Computed values

HSE06@PBE run on BiSbSeTe2, sheet finished: computed band-gap energy = 1.2 eV
HSEsol run on InAl2P3 (P3m1) finished: computed band-gap energy = 1.9 eV
DFT-r2SCAN run on Zr4TiC5 (C2/m) finished: computed band-gap energy = 0.0 eV
DFT-PBEsol run on TiCrSi2 (Imm2) finished: computed band-gap energy = 0.0 eV
DFT-PBE run on SiCO4 (C2221), (110) surface, 13.3 Å film finished: computed band-gap energy = 2.9 eV
DFT-HSE06 run on baddeleyite-type TiO2 (P21/c), (0 0 1) slab, thickness t = 9.9 Å finished: computed band-gap energy = 4.3 eV [lab value: bulk TiO2 (anatase, I41/amd): band gap 3.23 eV]
HSE06@PBE run on fluorite-type SrF2, (1 1 1) slab, thickness t = 10.2 Å finished: computed band-gap energy = 8.3 eV
DFT-HSE06 run on R8 Si (R-3) finished: computed band-gap energy = 0.3 eV [lab value: Si (crystalline, Fd-3m): band gap 1.1 eV]
DFT-PBEsol run on cubic antiperovskite Ca3GeO finished: computed band-gap energy = 0.0 eV [lab value: Ca3GeO (Imma): band gap 0.8 eV (powder, diffuse reflectance)]
DFT-PBEsol run on Al2Ga3BN6 (P3m1) finished: computed band-gap energy = 2.7 eV
LAK run on chalcopyrite BeSiAs2 (I-42d), (110) surface, 7.5 Å film finished: computed band-gap energy = 0.9 eV
DFT-PBE run on BN (P-6m2), sheet, 3 layers finished: computed band-gap energy = 4.4 eV [lab value: BN (P-6m2): optical gap 5.83 eV (film, 1 layer, UV-vis absorption)]